{"formula": "Ag3Ca3GeP2", "sg": "#189", "xc": "DFT-r2SCAN", "bulk modulus B [GPa]": 71}
{"formula": "AsTeS2", "sg": "#1", "xc": "DFT-r2SCAN", "volume per atom [Å³/atom]": 33}
{"formula": "G-type lanthanum disilicate", "xc": "DFT-HSE06", "theoretical smallest valence-to-conduction band separation at the same k-point [eV]": 6.94, "theoretical electronic band gap Eg with SOC included [eV]": 6.94}
{"formula": "Pt4Y3Si4 (114) surface", "sg": "#71", "xc": "the study of adsorption in HSE06 (starting from r2SCAN's structures)", "CO adsorption energy (HSE06) [eV]": -1.187}
{"formula": "Nb3Ga2", "sg": "P4/mbm", "xc": "r2SCAN+rVV10", "magnetic moment [μ_B/atom]": 0.0}
{"formula": "TiVMo2", "sg": "Fm-3m", "case": "(331) surface", "xc": "DFT-r2SCAN", "E_vac − EF [eV]": 4.2}
{"formula": "SrMg7Cd24Te32", "sg": "Fmm2", "case": "(010) surface", "xc": "DFT-r2SCAN", "surface energy per unit area [J/m²]": 0.3}
{"formula": "BaMgF4", "sg": "Cmcm", "experimental value": "BaMgF4 (Cmc21): optical gap = 9.5 eV (absorption onset from transmission and excitation spectra)", "xc": "DFT-HSE06", "theoretical E_gap [eV]": 9.4}
{"formula": "SnHfO4", "sg": "#13", "xc": "r2SCAN+rVV10", "weighted surface energy of the Wulff shape [J/m²]": 1.70, "percentage area of the main crystallographic form in the equilibrium habit [%]": 28, "flatness of the Wulff construction": 1.067, "elongation of the Wulff shape": 1.06, "sphericity of the Wulff shape": 0.94, "nanoparticle formation energy (size 5 nm) [eV atom⁻¹]": -2.713}
{"formula": "WZr3N6", "sg": "#36", "xc": "DFT-r2SCAN", "formation energy from the elements [eV atom⁻¹]": -1.4}
{"formula": "Ni2NdSi2", "sg": "#139", "xc": "DFT-r2SCAN", "calculated density [g/cm3]": 6.76, "energy above the convex hull of competing phases [meV atom⁻¹]": -50, "DOS at EF [per eV per atom]": 0.61}
{"formula": "Ag2ZnSiSe4", "sg": "I-4", "xc": "DFT-r2SCAN", "calculated density [g/cm3]": 5.38, "energy above the convex hull of competing phases [meV atom⁻¹]": 6, "E_coh [eV atom⁻¹]": 3.22}
{"formula": "Sn2Pd4Ca", "sg": "#136", "xc": "DFT-r2SCAN", "volume per atom [Å³/atom]": 19}
{"formula": "gamma-brass Cd8Ag5", "experimental value": "formation enthalpy = -76.1 kJ/mol, or -0.0607 eV/atom (298 K)", "xc": "DFT-r2SCAN", "formation energy from the elements [eV atom⁻¹]": -0.1}
{"formula": "InAsSe3 (010) surface", "sg": "#36", "xc": "r2SCAN+rVV10", "depth of the conduction band minimum below the vacuum level in semilocal DFT [eV]": 4.81, "ionization potential (semilocal DFT) [eV]": 5.71}
{"formula": "Zn2HgMgSe4", "sg": "#121", "xc": "DFT-r2SCAN", "r2SCAN high-frequency relative permittivity": 6.44}